GaIn<sub>3</sub>S<sub>4</sub> in Pm, No. 6 | PBE+D3(BJ) | theoretical density: 4.515 g cm⁻³ | average distance from each atom to its closest neighbor: 2.456 Å | unit-cell edge length a: 6.602 Å | length of lattice vector b: 3.800 Å | c: 8.249 Å | cell angle beta (conventional cell): 105.4 degrees
IrCo2 in P-3m1, (11-20) surface, 6.6 Å film | PBE | electronic DOS in a window of about ±0.2 eV centered on the Fermi energy: 1.377 states/eV per atom | spin polarization ratio near the Fermi energy: -33.38 % | largest single-site spin moment (m<sub>max</sub>): 1.901 μ_B
fluorite SrF<sub>2</sub> | MS2 (remark: doubtful: it includes the strain energy of another functional's geometry) | enthalpy of formation: -3.9 eV per atom; vs expt.: formation enthalpy = -1215 kJ/mol, or -4.198 eV/atom (298 K)
Al<sub>12</sub>W(0 0 1) surface in Im-3, No. 204, 11.4 Å thick film | PBE (remark: doubtful) | electronic DOS in a window of about ±0.2 eV centered on the Fermi energy: 0.436 states/eV per atom
α-GeSe | HSE06@PBE | theoretical minimum direct band gap: 1.437 eV; vs expt.: smallest direct gap = 1.21 eV (orthorhombic layered, 300 K, photoreflectance)
nitratine (NaNO3) in R-3c, neutral N interstitial, 30-atom cell | PBEsol | net μ<sub>spin</sub> per cell: 1 μ_B | largest single-site spin moment (m<sub>max</sub>): 0.277 μ_B
Nb<sub>4</sub>Ta<sub>2</sub>O<sub>15</sub> in Cm, No. 8 | r2SCAN | volume: 13 Å^3/atom
WMoSe<sub>4</sub>, substitutional Cr impurity at the W site in a sheet, dopant: Cr, 25% | r2SCAN (remark: doubtful) | VBM depth below vacuum: 5.4 eV